First-principles data

Crystal & Symmetry & Case & Method & Remark & Result & measured \\
\hline
As$_{2}$LaMg$_{2}$ & P$\bar{3}$m1 & - & revTPSS & - & density of states within about 0.2 eV of the Fermi level 0.361 states/eV per atom & - \\
CaF$_{6}$InV & P312 & +2% strain applied along the [0001] axis & PET-OMat-S (machine-learned potential) & - & volume 18.8 Å³/atom & - \\
Ag$_{2}$BaS$_{3}$SeSi & P1 & - & WC & doubtful: it includes the strain energy of another functional's geometry & energy of formation -0.88 eV/atom & - \\
monoclinic BaBiO$_{3}$ & C2/m & pressurized to 3 GPa & HSE06 hybrid DFT & - & volume 16.0 Å³/atom & BaBiO3 (C2/m) at ambient pressure: volume = 16.42 Å³/atom (diffraction) \\
AgZnNbO4 & I-4 & +1.5% biaxial strain in the (001) plane, other dimensions held & DFT (PBEsol) & - & energy relative to the unstrained cell 2.107 meV/atom; mean in-plane stress, positive in tension 1.582 GPa & - \\
BeHg3SeTe3 & Amm2 & - & DFT (PBEsol) & without LO-TO splitting & top optical phonon 438 cm-1 & - \\
CdPbSe$_{6}$Sn$_{4}$ & C2/m & - & MACE-MPA-0 (machine-learned potential) & - & lowest optical phonon at the zone centre (negative if imaginary) 35.61 cm⁻¹ & - \\
BaBiCdF & P4/nmm & - & BLYP & doubtful: it includes the strain energy of another functional's geometry & energy of formation -1.78 eV/atom & - \\
ordered Zr$_{0.75}$Ti$_{0.25}$S$_{2}$ & R$\bar{3}$m & pressurized to 2 GPa & HSE06+D3 & - & volume 21.3 Å³/atom & - \\
Cu$_{2}$RhTi & I4/mmm & +1.5% strain applied along the [100] axis & MACE-MPA-0 (machine-learned potential) & - & energy relative to the unstrained cell 0.801 meV/atom; uniaxial stress, positive in tension 1.313 GPa & - \\
Nb$_{2}$S$_{5}$Se$_{3}$V$_{2}$ & Pm & FM & rev-vdW-DF2 & - & net moment 0.14 μB/atom & - \\
SnGeBi4Se8 & - & sheet, +2% biaxial strain in its plane & DFT-LDA & doubtful & work function 5.88 eV & - \\
O$_{7}$P$_{2}$Si & P6$_{3}$/m & (0001) in-plane biaxial strain of -2% & DFT (PBEsol) & - & volume 11.3 Å³/atom & unstrained O7P2Si (P21/c): volume = 10.88 Å³/atom (diffraction) \\
Ti4Ru2Fe4Ir2Zn3Ga & Fmm2 & at 2 GPa & GAM & doubtful & density of states within about 0.4 eV of the Fermi level 0.953 states/eV per atom; spin polarisation near the Fermi level -56.10 %; largest spin moment on one atom 2.402 μB & - \\
As$_{2}$PbSi & I$\bar{4}$2d & - & mBEEF & - & energy of formation 0.03 eV/atom & - \\
Mg$_{2}$Pb$_{4}$Se$_{5}$Te & P$\bar{3}$m1 & using the Pb$_{4}$Cd$_{2}$Se$_{5}$Te cell parameters & HSE06 hybrid DFT & - & calculated band gap 0.92 eV & - \\